Computed values

Within HSE06@PBE, a (11-20)-oriented NaBiTe2 surface (R-3m) (6.8 Å film) is found to have a computed smallest direct gap of 0.930 eV.
ordered Ga0.5Al0.5Sb (R3m) was studied in PBEsol, where its computed smallest direct gap equals 0.276 eV.
Within r²SCAN0+D4, a (11-20)-oriented ordered In0.2Ga0.4Al0.4Sb surface (R3m) (8.8 Å film) is found to have a computed smallest direct gap of 2.447 eV.
Experimentally, SiC (3C, F-43m) has a smallest direct gap of 6.0 eV (298 K). Within GLLB-SC, 2H-SiC (P63mc) is found to have a computed smallest direct gap of 5.508 eV.
In the lab, AgInSe2 (I-42d) shows a band gap of 1.24 eV (chalcopyrite, direct). chalcopyrite AgInSe2 (I-42d) was studied in r²SCAN+D3(BJ)-ATM, where its computed smallest direct gap equals 0.408 eV.
Within r²SCAN+D4, a (010)-oriented ordered Ga0.5Al0.5As0.5P0.5 surface (Cm) (11.8 Å film) is found to have a computed smallest direct gap of 1.889 eV.
a (010)-oriented ordered BiSbS1.5Te1.5 surface (Cm) (4.1 Å film) was studied in HSE06, where its computed smallest direct gap equals 2.152 eV.
a (11-20)-oriented Hg3SSeTe surface (P3m1) (8.9 Å film) was studied in PBE+D3(BJ), where its computed smallest direct gap equals 0.662 eV.
Measurements on WSSe (alloy, P63/mmc) find an optical gap of 1.77 eV (1 layer, micro-photoluminescence peak). Within PBE0@PBE, an atomically thin sheet of 2H-WSSe (P6_3mc) (3 layers) is found to have a computed smallest direct gap of 1.732 eV.
In experiments on In0.5Ga0.5P (alloy, F-43m), the band gap is 1.9 eV (295 K). ordered In0.5Ga0.5P (Pmn2_1) was studied in HSE06@PBE, where its computed smallest direct gap equals 1.721 eV.
a (11-20)-oriented In2NP surface (P3m1) (5.8 Å film) was studied in HSE06, where its computed smallest direct gap equals 1.478 eV.
a (0001)-oriented potassium phosphide surface (P6_3/mmc) (10.1 Å film) was studied in HSE06, where its computed smallest direct gap equals 0.811 eV.